First-principles data

- aluminium nitride (Fm-3m, cubic): DFT-PBE total energy per atom referenced to the wurtzite (B4) structure 161.5 meV atom⁻¹
- WVO4 (Pmma), spins ferromagnetic: DFT-PBE (remark: doubtful) highest spin moment of any atom 1.400 μB
- Ga4 S1 Se1 Te2, free-standing 2D crystal, uniaxial strain ε$_{xx}$ = +2%, x ∥ shortest lattice vector: HSE06@PBE (remark: doubtful) valence band maximum below the vacuum level 5.98 eV
- GaAlNSb (P3m1): PET-MAD-S 1.6 (machine-learned potential) average volume per atom 18.7 Å³ per atom
- AlTaO4 (C2/m), -0.75% uniaxial strain along [010]: PET-MAD-S 1.6 (machine-learned potential) average volume per atom 11.7 Å³ per atom [lab value: unstrained AlTaO4 (C2/m): volume = 11.73 Å³/atom (diffraction)]
- LiInB2Si2 (P-3m1), at 3 GPa: DFT-PBE computed band gap 0.00 eV
- cubic boron monophosphide: HSEsol computed band gap 1.91 eV [lab value: band gap = 2.0 eV (zinc blende)]
- ferroelectric orthorhombic zirconium oxide: DFT-PBE hole effective mass (harmonic mean over directions) 1.923 m_0
- 39R-carborundum: GFN1-xTB (tight binding) hole effective mass (harmonic mean over directions) 0.932 m_0 [lab value: SiC (4H, P63mc): hole mass = 1 m_e (density-of-states)]
- W$_2$TiVO$_8$ (tungsten titanium vanadium oxide) (Immm, orthorhombic), (001) plane strained biaxially by +2.4%, remaining dimensions unchanged: DFT-HSE06 (remark: not the ground state) computed band gap 0.00 eV
- Ge1 O6 Sr1 Te1 (P312, trigonal): DFT (LDA) (remark: doubtful: it includes the strain energy of another functional's geometry) ΔH$_f$ -2.18 eV per atom
- Al1 Ga1 O8 Sc2 Si1 (Cm, monoclinic): PBE0 computed band gap 6.21 eV
- RhCo intermetallic (Imma, orthorhombic): DFT (LDA) (remark: doubtful: the cells may be in different spin or electronic states, so their differences needn't come from the stated change) ΔH$_f$ 0.10 eV per atom
- SnPb3Se3Te (Pm): rev-vdW-DF2 density 7.534 g/cm3, average nearest-neighbor distance ⟨d$_{NN}$⟩ 3.028 Å, a-axis length 4.447 Å, length of lattice vector b 4.404 Å, c-axis lattice parameter 12.44 Å, conventional-cell β 90.30 deg
- body-centered cubic elemental sodium: DFT-PBEsol N(E) within ~0.2 eV of E$_F$ 0.463 states/eV per atom, average v$_F$ 10.54 10⁵ m/s, VRH shear modulus G 2.73 GPa, Young's modulus (Voigt–Reuss–Hill average) 7.33 GPa, elastic constant C$_{11}$ 8.65 GPa, elastic constant C$_{12}$ 7.31 GPa [lab value: shear modulus = 2.53 GPa, Young's modulus = 6.8 GPa (bcc), C11 = 7 GPa (bcc, single crystal, 298 K), C12 = 6.2 GPa (single crystal, 298 K, adiabatic)]
- CdBe3S4 (P3m1): DFT-PBE computed E$_g$^dir 1.961 eV
- Br1 N1 Sn1, free-standing 2D crystal: MS2 valence band maximum below the vacuum level 6.46 eV
- CdZnTe$_2$ (cadmium zinc telluride) (P3m1, trigonal): DFT (LDA) m$_e$* 0.07 m_0
- Li2 O7 P2 Pd1 (Imma, orthorhombic): DFT-PBE average volume per atom 13.0 Å³ per atom [lab value: volume = 11.42 Å³/atom (diffraction)]
- AlB2As3 (P-6m2): DFT-r2SCAN N(E) within ~0.4 eV of E$_F$ 0.248 states/eV per atom
- In$_3$AlGa$_2$P$_6$ (indium aluminum gallium phosphide) (P31m, trigonal), (0001) plane strained biaxially by +2%, remaining dimensions unchanged: DFT-PBEsol computed E$_g$^dir 0.780 eV
- ScCo$_4$Si (scandium cobalt silicide) (P-6m2, hexagonal), (0001) biaxial strain, ε = +2.4%: DFT-PBE N(E) within ~0.2 eV of E$_F$ 1.123 states/eV per atom, spin polarisation of the electronic states near the Fermi level -62.38 %, highest spin moment of any atom 1.537 μB, total energy per atom referenced to zero strain 10.85 meV atom⁻¹, average in-plane stress (tensile positive) 5.790 GPa
- LuNbO2 (R-3m): MACE-MPA-0 (machine-learned potential) (remark: without LO-TO splitting) highest-frequency Γ mode without LO–TO splitting 384 1/cm
- Mg3 Ni1 O12 Si4 (C2, monoclinic): PBE+U net magnetization 0.10 μB per atom